Calculations on Ca4MgAg in P4/mmm with GGA-PBEsol yield an electronic density of states near the Fermi level (within about 0.4 eV) of 0.902 states/eV per atom.
Calculations on In₃Al₂N₃P₂ in Cm with r²SCAN yield a cell parameter a of 18.58 Å, a unit cell dimension b of 3.610 Å, a unit-cell edge length c of 5.134 Å, a D_calc of 4.994 g/cc, a mean nearest-neighbour distance of 2.091 Å and a conventional-cell β of 104.0 degrees.
With HSE, we obtain for an In dopant on a Ga site in HfTaGaC in P3̄m1 (1 in 8) a substitution energy E_sub of 0.52 eV.
With r²SCAN, we obtain for Sc₈MnFeAl₆ in I4/mmm a volume of 19.0 A^3/atom.
With GGA-PBEsol, we obtain for a neutral Ag-site vacancy in K₄AgAuP₂ in C2/m (32-atom cell) (remark: doubtful: the moment doesn't fit the electron count, so bands are partly filled on this k-mesh) a total spin moment per cell of 0.554 μ_B and a largest single-site spin moment (m_max) of 0.102 μ_B.
Calculations on a neutral Mo-site vacancy in MoNi₃ in P6₃/mmc (24-atom cell) with HSE yield an electronic density of states near the Fermi level (within about 0.4 eV) of 0.441 states/eV per atom.
With r²SCAN, we obtain for the (001) face of TiBi₄ in C2/c (6.8 Å film) (remark: doubtful: the cells may differ in a second way, such as a distortion that only some of them made, so their differences needn't come from the stated change) a vacuum work function of 4.28 eV.
With r²SCAN, we obtain for a Sb dopant on a Pd site in PdSe₂ in Pa3̄ (1 in 8) a substitution energy E_sub of 1.25 eV.
Calculations on the (101̄1) face of Sc₂Hf₃N₄ in P3̄m1 (10.8 Å film) with r²SCAN+D3(BJ)-ATM+SOC (remark: doubtful: it includes the strain energy of another functional's geometry) yield a surface energy γ of 2.57 J/m^2.
Calculations on Cs₂IrFCl₅ in I4mm with HSE yield a calculated VBM–CBM gap of 0.00 eV.
Calculations on Li₃Sb in Immm with TM yield a volume of 16.8 A^3/atom. Experiment gives Li3Sb (Fm-3m) a volume of 17.75 Å³/atom (diffraction).
Calculations on a neutral Mn-site vacancy in CaMn₂Bi₂ in P3̄m1 (30-atom cell) with r²SCAN yield a total spin moment per cell of 4.992 μ_B and a largest single-site spin moment (m_max) of 4.463 μ_B.